Simulation summary

| compound | space group | system | theory | remark | result | experimental value |
|---|---|---|---|---|---|---|
| TaV₃O₈ (tantalum vanadium oxide) | Pmmm | - | DFT-LDA | - | density of states within about 0.4 eV of the Fermi level 0.569 states/eV per atom; spin polarisation near the Fermi level 86.88 %; largest spin moment on one atom 1.314 μB | - |
| B2 YZn | Pm-3m | - | SevenNet-0 (machine-learned potential) | - | volume 23.0 Å³/atom | volume = 22.56 Å³/atom (diffraction) |
| intermetallic Fe₃Co₃Pd₂Ni₄ | Cm | under uniaxial strain of +2.4% in the [100] direction | DFT (PBEsol) | - | density of states within about 0.4 eV of the Fermi level 1.131 states/eV per atom; spin polarisation near the Fermi level -58.67 %; largest spin moment on one atom 2.593 μB; energy relative to the unstrained cell 4.388 meV/atom; uniaxial stress, positive in tension 5.155 GPa | - |
| PtNiGe₂ (platinum nickel germanide) | Pmc2₁ | (001) in-plane biaxial strain of -2.4% | DFT (PBE) | - | density of states within about 0.2 eV of the Fermi level 0.296 states/eV per atom; energy relative to the unstrained cell 8.504 meV/atom; mean in-plane stress, positive in tension -3.786 GPa | - |
| NbWV₂O₈ (niobium tungsten vanadium oxide) | P2/m | - | PET-OMat-S (machine-learned potential) | doubtful: it relaxed to a cell whose proportions differ from the given one's by over 8% | lowest optical phonon at the zone centre (negative if imaginary) -145.5 cm⁻¹ | - |
| intermetallic Zr₂NbV₂Re | C2/m | - | optB86b-vdW | doubtful: it includes the strain energy of another functional's geometry | formation energy -0.17 eV/atom | - |
| BaTiO₃ (barium titanium oxide) | Pm3̄m | with the lattice vectors of PbTiO₃ | HSE06 hybrid DFT | - | computed band gap 3.32 eV | unstrained BaTiO3 (Pm-3m): band gap = 3.41 eV (thermal gap from high-temperature equilibrium conductivity (above 600 C), conductivity minimum vs PO2) |
| TiZrO4 | Cmmm | on the lattice of TiGeO4 | DFT (PBE) | - | static dielectric constant 61.5 | unstrained TiZrO4 (disordered (high-temperature form), Pbcn): static permittivity = 43.8 (ceramic, at 8.2 GHz, 96% dense, quenched, cation-disordered) |
| RuNbN₂ (ruthenium niobium nitride) | P4/mmm | - | revTPSS | - | density of states within about 0.2 eV of the Fermi level 0.462 states/eV per atom; mean Fermi velocity 4.382 10⁵ m/s | - |
| Cd₃Be₃SSe₅ | P3m1 | - | DFT (PBEsol) | - | formation energy -0.59 eV/atom | - |
| BiCoO₃ (bismuth cobalt oxide) | R3c | (0001) in-plane biaxial strain of +1% | DFT (PBEsol) | - | computed band gap 0.00 eV | unstrained BiCoO3 (tetragonal perovskite, P4mm): band gap = 1.7 eV (powder, soft X-ray emission and absorption) |
| GaAlN2 | P3m1 | - | DFT (PBEsol) | - | computed smallest direct gap 2.673 eV | - |
| Ca₂ZrPbO₆ (calcium zirconium lead oxide) | P4/mmm | - | DFT (PBEsol) | - | density 5.538 g/cm³; mean distance to the nearest neighbour 2.227 Å; lattice constant a 4.152 Å; lattice constant c 8.253 Å; mean distance from the Zr site to its 6 nearest neighbours 2.059 Å | - |
| ZrGeO₄ | I4̄m2 | (110) in-plane biaxial strain of +3% | HSE06@PBE | - | computed smallest direct gap 4.559 eV | - |
| intermetallic AgPd | P3m1 | (112̄0) in-plane biaxial strain of +1.2% | DFT (PBE) | - | density of states within about 0.2 eV of the Fermi level 0.754 states/eV per atom; mean Fermi velocity 4.274 10⁵ m/s; energy relative to the unstrained cell 2.802 meV/atom; mean in-plane stress, positive in tension 2.270 GPa | - |
| Co₂ZrSi₂ (cobalt zirconium silicide) | I4/mmm | (001) in-plane biaxial strain of +2% | DFT (PBEsol) | - | lattice constant a 3.784 Å; lattice constant c 9.453 Å; density 6.510 g/cm³; mean distance to the nearest neighbour 2.374 Å; shortest distance from Zr to its first shell of neighbours 2.919 Å; longest distance from Zr to its first shell of neighbours 3.027 Å | - |